First-principles data

Task: estimate the r2SCAN+U result for monoclinic NiFeNbO$_4$F$_2$ (Pm).
Answer: hole mass (along b) 6.4 m_e and hole mass (along a) 18 m_e

Task: estimate the hybrid DFT (HSE06) result for monoclinic KCdB$_3$O$_6$ (C2/c).
Answer: calculated band gap 5.57 eV

As measured, CsNbWO6 (alloy, Fd-3m) has a band gap of 3.5 eV (diffuse reflectance).
Task: estimate the hybrid DFT (HSE06) result for orthorhombic CsNbWO$_6$ (Imma).
Answer: calculated band gap 4.08 eV

Task: estimate the DFT (r2SCAN) result for NH4LaCl4 (I41/a).
Answer: electron density of states mass 47 m_e, effective density of conduction states at 300 K 8e+21 per cm³, distance to the next conduction band 0.00 eV, hole mass 1.6 m_e, hole density of states mass 1.9 m_e and effective density of valence states at 300 K 6.5e+19 per cm³

Task: estimate the DFT (r2SCAN) result for BaCaMg2 (P4/mmm).
Answer: shear modulus 12.5 GPa, Young's modulus 31.2 GPa, Poisson ratio 0.25, density 2.58 g/cm³, hydrostatic bulk modulus 20.4 GPa and universal anisotropy index 2.0

Task: estimate the DFT (r2SCAN) result for orthorhombic Zr$_2$AlSi (Amm2).
Answer: mean Bader basin volume (Zr) 16.5 Å³, mean Bader basin volume (Al) 16.5 Å³ and mean Bader basin volume (Si) 25.7 Å³

Task: estimate the hybrid DFT (HSE06) result for orthorhombic MgZn$_2$Cl$_6$ (Ibam).
Answer: calculated band gap 6.01 eV

Task: estimate the r2SCAN+rVV10 result for triclinic C$_{14}$H$_{18}$N$_4$O$_4$S$_2$ (P-1).
Answer: electrons per atom (filled shells, N 2p) 3.3, band centre from the valence band top (filled shells, N 2p) -3.84 eV, electrons per atom (filled shells, S 3p) 2.7 and band centre from the valence band top (filled shells, S 3p) -4.58 eV

Task: estimate the DFT (r2SCAN) result for TaIrAl (P-62m).
Answer: states at Fermi level with spin-orbit coupling 0.38 per eV per atom and cohesive energy with spin-orbit coupling 6.56 eV/atom

Q: What does DFT (r2SCAN) give for monoclinic Nb$_2$V$_3$W$_2$ (C2/m)?
A: The states at the Fermi level is 1.10 per eV per atom.

Q: What does r2SCAN+U give for tetragonal CuMoF$_6$ (I4/mmm)?
A: The density is 3.63 g/cm³.

Q: What does DFT (r2SCAN) give for Pd2Zn6Al (C2/m)?
A: The nearest neighbours (Zn–Zn) is 2.54 Å and the nearest neighbours (Pd–Al) is 2.57 Å.

Q: What does DFT (r2SCAN) give for monoclinic Cu$_3$Ag (P2$_1$/m)?
A: The resistivity times mean free path along worst axis is 8.67 ×10⁻¹⁶ Ω m².

Experiment gives V3O7 (C2/c) a density of 3.61 g/cm³.
Q: What does r2SCAN+U+rVV10 give for V3O7 (Pmmn)?
A: The shear modulus is 45.2 GPa, the Young's modulus is 113 GPa, the Poisson ratio is 0.25, the density is 3.65 g/cm³, the hydrostatic bulk modulus is 48.9 GPa and the universal anisotropy index is 3.8.

Task: estimate the DFT (r2SCAN) result for Sc3Cu8In (P3m1).
Answer: width of hyperbolic range 0.00 eV and mean interband ε2 from 800 to 2500 nm 52

Q: What does DFT (r2SCAN) give for tetragonal Ta$_5$WMn$_4$ (P4/mmm)?
A: The interband ε2 (0.5 eV) is 22, the interband ε2 (0.75 eV) is 25, the interband ε2 (1 eV) is 27, the interband ε2 (1.25 eV) is 26, the interband ε2 (1.5 eV) is 28 and the interband ε2 (2 eV) is 34.